Simulation summary

| Crystal | Symmetry | System | Theory | Remark | Result | experiment |
|---|---|---|---|---|---|---|
| Sr2SiO4 (strontium orthosilicate) | I4/mmm, #139 | - | rigid-ion Morse (force field) | - | Voigt–Reuss–Hill shear modulus 54.21 GPa; E_Hill 143.1 GPa; elastic tensor component C11 162.1 GPa; elastic tensor component C12 103.5 GPa; elastic tensor component C13 116.3 GPa; elastic tensor component C33 210.8 GPa | - |
| SrPtSn2Ge | I4mm, #107 | constrained to the SrNiSn2Ge lattice | DFT-PBEsol | - | bulk modulus K 106 GPa | - |
| LiCd2GaSe4 | I-42m, #121 | - | vdW-DF-C09 | - | calculated bandgap 1.4 eV | - |
| Zr3Se2Te4 | P-3m1 | -2.25% biaxial strain in the (0001) plane | rVV10 | - | electronic density of states near the Fermi level (within about 0.2 eV) 0.319 states/eV per atom; average of the two in-plane principal stresses (tension taken as positive) -1.889 GPa | - |
| Ca4H6BrCl | C2/m, #12 | [010] axis strained uniaxially by +3% | DFT-PBEsol | - | conduction-band effective mass 0.57 m0 | - |
| C10H10Br6IN2P | C2/m, #12 | - | r2SCAN+D4 | - | volume 16 Å³ per atom | - |
| CoPd2 | C2/m, #12 | FM ordering | AM05 | - | net magnetic moment μ 0.9 μ_B/atom | - |
| Ca2IrAlO6 | C2/m, #12 | - | MACE-MPA-0 (machine-learned potential) | without LO-TO splitting | highest optical phonon frequency at Γ 704 cm-1 | - |
| Sr2LiO2I | R-3m, #166 | - | DFT-PBEsol | - | E_form -2.3 eV per atom | - |
| SrTiO3 (strontium titanium oxide) | R-3c, #167 | - | MS-B86bl | - | volume 12 Å³ per atom | SrTiO3 (Pm-3m): volume = 11.85 Å³/atom (diffraction) |
| HfNb3N2 | P4mm, #99 | - | DFT-HSE06 | - | bulk modulus K 230 GPa | - |
| Mn2CuAu3 | Cmmm, #65 | - | DFT-PBEsol | - | unit-cell parameter a 4.041 Å; b lattice parameter 12.15 Å; c lattice constant 3.687 Å; ρ 14.02 g/cm³; average nearest-neighbour interatomic distance 2.727 Å; distance from copper to the closest atom in its first coordination shell 2.719 Å | - |
| Mg2AgO6Br | R3, #146 | - | DFT-PBEsol | doubtful: two programs disagree under PBEsol | refractive index at a wavelength of 589 nm 2.714 | - |
| Cu6BiSn | P-6m2 | - | DFT-r2SCAN | - | volume 15 Å³ per atom | - |
| Co3Pd4Ni | Pmm2, #25 | [010] axis strained uniaxially by -1% | EAM (force field) | - | volume 13 Å³ per atom | - |
| Rb2Ag2ZrSe4 | C222, #21 | - | DFT-PBEsol | - | calculated bandgap 1.5 eV | - |
| Ga3Al3N4P2 | P3m1, #156 | [11-20] axis strained uniaxially by -4.5% | DFT-r2SCAN | - | electronic density of states near the Fermi level (within about 0.4 eV) 0.073 states/eV per atom; strain energy Es 19.56 meV atom⁻¹; uniaxial normal stress (compression negative) -10.27 GPa | - |
| Pt6ZnSb | P4/mmm, #123 | biaxial ε∥ = -1.2%, (001) plane | DFT-r2SCAN | - | unit-cell parameter a 3.920 Å; c lattice constant 8.083 Å; ρ 18.15 g/cm³; average nearest-neighbour interatomic distance 2.761 Å; distance from zinc to the closest atom in its first coordination shell 2.757 Å; maximum first-shell Zn–neighbour separation r_max 2.772 Å | - |
| HfNb3Co8Ru4 | Pm-3m, #221 | - | SevenNet-l3i5 (machine-learned potential) | - | elastic tensor component C11 163.0 GPa; elastic tensor component C12 227.0 GPa; elastic tensor component C44 41.47 GPa | - |
| CsK2Cr3Te6 | C2/m, #12 | FM ordering | DFT-PBEsol | - | E_form -0.5 eV per atom | - |
| Cu3Sn2Sb | P4/mmm | - | AM05 | - | volume 18 Å³ per atom | - |
| MgMnRu2 | R-3m, #166 | - | PET-OMat-S (machine-learned potential) | - | Debye temperature derived from elastic moduli 400.6 K | - |
| Cu3In2Sn3 | R-3m, #166 | constrained to the Ag3In2Sn3 lattice | DFT-HSE06 | doubtful: it relaxed to a cell whose proportions differ from the given one's by over 8% | electronic density of states near the Fermi level (within about 0.2 eV) 0.318 states/eV per atom | - |
| Pd2NiPtGe2 | P-4m2, #115 | - | DFT-r2SCAN | - | volume 15 Å³ per atom | - |